Calculated properties

PBE+U gives Mn2SeSO8 (Amm2) (-1% biaxial strain in the (001) plane) a max. atomic spin moment m<sub>s</sub> of 4.672 Bohr magnetons. DFT (PBEsol) predicts that SnSi2O6 (C222) (+4.5% biaxial strain in the (001) plane, other dimensions held) has an E<sub>strain</sub> of 38.36 meV per atom and a mean in-plane stress σ<sub>∥</sub> (positive = tensile) of 8.215 GPa. revPBE+D3(BJ) predicts that Ga<sub>5</sub>AlN<sub>6</sub> (Cm) has a directional harmonic mean hole mass ⟨1/m<sub>h</sub>*⟩⁻¹ of 0.451 mₑ. rev-vdW-DF2 predicts that Co5Ge2Si3 (P4/mmm) (at 8 GPa) has a magnetic moment of 0.2 μB/atom. GFN1-xTB (tight binding) gives SnPbSi<sub>2</sub>Ge<sub>4</sub> (I-4) ((001) in-plane biaxial strain of -2%) a volume per atom of 26 Å^3/atom. DFT-LDA predicts that GeHf2C2Sn (P3m1) has a volumetric mass density of 8.970 g cm⁻³, a mean distance to the closest neighbouring atom of 2.184 Å, a unit cell dimension a of 3.441 Å, a unit-cell parameter c of 10.33 Å and an average distance from the Hf site to its first coordination shell of 2.103 Å. DFT (PBE) predicts that an ultrathin sheet of GeSiO<sub>3</sub> (lattice fixed to that of GeTiO<sub>3</sub>) has a calculated band gap of 3.6 eV. HSE06@PBE predicts that SnGeSi<sub>2</sub>O<sub>8</sub> (P3) (external pressure of 4 GPa) has a calculated band gap of 5.0 eV. PET-OMAD-S (machine-learned potential) predicts that Ta<sub>3</sub>WC<sub>2</sub>N<sub>2</sub> (Cm) (remark: without LO-TO splitting) has a top zone-centre optical mode of 698 cm^-1. SevenNet-l3i5 (machine-learned potential) gives ordered Sn<sub>0.25</sub>Si<sub>0.75</sub>O<sub>2</sub> (Immm) a bulk modulus B of 229 GPa. DFT (PBE) gives VNb<sub>2</sub>TaSe<sub>8</sub> (Cmmm) an E<sub>form</sub> of -0.6 eV/atom. optB88-vdW predicts that Au<sub>3</sub>CuSn<sub>4</sub> (C2/m) ((001) in-plane biaxial strain of -2%) has a DOS within ~0.2 eV of E<sub>F</sub> of 0.358 states/eV per atom, an E<sub>strain</sub> of 5.199 meV per atom and a mean in-plane stress σ<sub>∥</sub> (positive = tensile) of -1.856 GPa. r2SCAN meta-GGA predicts that HfTiRu2O8 (P2/m) (-1.2% uniaxial strain along [100]) has a maximum first-shell Ti–neighbour separation r<sub>max</sub> of 1.985 Å and a mean transverse strain ε<sub>trans</sub> of 0.470 %. MS2 gives Ta<sub>3</sub>ZrC<sub>4</sub> (Cmmm) a DOS within ~0.2 eV of E<sub>F</sub> of 0.295 states/eV per atom. DFT-LDA predicts that In<sub>2</sub>ScBN<sub>4</sub> (Cm) has an E<sub>form</sub> of -0.6 eV/atom. PET-OMat-S (machine-learned potential) gives Co<sub>4</sub>Ag (C2) a volume per atom of 12 Å^3/atom. PBE+D3(BJ) predicts that ReSSe (P63mc) (at 3 GPa) has a unit cell dimension a of 3.090 Å, a unit-cell parameter c of 12.29 Å, a volumetric mass density of 9.713 g cm⁻³, a mean distance to the closest neighbouring atom of 2.430 Å, a shortest Se–X distance (X in the first shell) of 2.566 Å and a maximum first-shell Se–neighbour separation r<sub>max</sub> of 2.566 Å. PBE+U predicts that CdFeCr<sub>2</sub>O<sub>6</sub> (Pmc2<sub>1</sub>) has a max. atomic spin moment m<sub>s</sub> of 4.250 Bohr magnetons. DFT (PBEsol) gives Cs<sub>2</sub>ZrF<sub>4</sub>Br<sub>2</sub> (P4/mmm) a calculated band gap of 0.0 eV. WC gives SrZrO<sub>3</sub> (Pm-3m) (lattice fixed to that of SrTiO<sub>3</sub>) a calculated band gap of 3.5 eV. r2SCAN+D3(BJ) predicts that Na<sub>4</sub>CdTl<sub>3</sub> (P-4m2) has a DOS within ~0.2 eV of E<sub>F</sub> of 0.239 states/eV per atom. Experiment gives CdSe (P63mc) a volume of 28.05 Å³/atom (diffraction). DFT-LDA gives cadmoselite (CdSe) (optimized starting from the Cmc2_1 phase) a volume per atom of 27 Å^3/atom. r2SCAN meta-GGA predicts that Ba<sub>2</sub>YCu<sub>3</sub>O<sub>8</sub> (P4/mmm) (under biaxial strain of +2% in the (001) plane, other dimensions fixed) has a calculated band gap of 0.0 eV. HSE06 hybrid DFT gives Cd6SeTe5 (Cmmm) a calculated band gap of 0.0 eV.